tetragonal lead(II) titanate, at 5 gigapascals by PBEsol → cell volume per atom 11.9 Å^3/atom; vs experiment: PbTiO3 (P4mm) at ambient pressure: volume 12.63 Å³/atom (diffraction)
Ag3Pd3Ge2 (space group R-3m), at 4 gigapascals by LDA → density of states within about 0.2 eV of the Fermi energy 0.437 states/eV per atom
ZnMgGe2O6 (space group Cm) by MACE-MPA-0 (machine-learned potential) (remark: without LO-TO splitting) → maximum zone-center phonon frequency (no LO-TO splitting) 783 cm-1
Nb4Ru (space group I4/mmm), at 3 gigapascals by MACE-MPA-0 (machine-learned potential) → cell volume per atom 17.3 Å^3/atom
CuSnO2 (space group P4mm) by rev-vdW-DF2 (remark: doubtful) → density of states at the Fermi level 0.424 states/eV per atom, mean Fermi velocity ⟨vF⟩ 3.379 10⁵ m/s
tantalum(IV) telluride (TaTe2) (space group R-3m) by PET-OMat-S (machine-learned potential) (remark: doubtful: it includes the strain energy of another functional's geometry) → ΔHf -0.31 eV/atom
AlGa3N4 (space group Cm), ε_biax = -2% in the (010) plane by SevenNet-l3i5 (machine-learned potential) → cell volume per atom 11.2 Å^3/atom
Zn4MgO5 (space group R3m), ε_biax = +1% in the (0001) plane, all other strains zero by r2SCAN → computed electronic band gap 1.42 eV; vs experiment: Mg0.2Zn0.8O (wurtzite, P63mc): band gap 3.58 eV (film, 300 K, UV-Vis transmittance and reflectance)
PbMn6GeC2 (space group P4/mmm) by LDA → net magnetic moment μ 0.73 μ_B/atom
GeSn5N8 (space group Pm) by PET-MAD-S 1.6 (machine-learned potential) (remark: without LO-TO splitting) → maximum zone-center phonon frequency (no LO-TO splitting) 816 cm-1
FeNi (space group R-3m), +1% [0001] uniaxial strain, lateral dimensions fixed by EAM (force field) → strain-induced change in total energy 0.999 meV per atom, uniaxial stress (+ tensile, − compressive) 2.799 GPa
Sc2GaAlO6 (space group P-6m2) by SevenNet-l3i5 (machine-learned potential) → bulk modulus K 186 GPa